DFT results

Formula, Symmetry, System, Theory, Remark, Top optical phonon [cm⁻¹], measured
HfSnTe4, -, sheet, PBEsol, without LO-TO splitting, 168, -
Al2CS, "R3m, no. 160", -3.6% (0001) biaxial strain, PBE, without LO-TO splitting, 732, -
InTe, "I4/mcm, no. 140", +2% (001) biaxial strain, SevenNet-l3i5 (machine-learned potential), without LO-TO splitting, 163, -
ScIn4GaN6, "C2/m, no. 12", -, PBEsol, without LO-TO splitting, 593, -
WIr, "P4/mmm, no. 123", -, RPBE, without LO-TO splitting, 146, -
chalcopyrite AgInSe2, -, -1% (001) biaxial strain, PET-OMat-S (machine-learned potential), without LO-TO splitting, 193, "unstrained AgInSe2 (I-42d): highest zone-centre phonon = 219 cm⁻¹ (single crystal, polarised far-infrared reflectivity at room temperature)"
InGaAs2, "P3m1, no. 156", "+1.5% biaxial strain in (11-20), no Poisson relaxation", PBEsol, without LO-TO splitting, 233, -
KNaHI, "P4mm, no. 99", -, SevenNet-l3i5+D3(BJ) (machine-learned potential), without LO-TO splitting, 676, -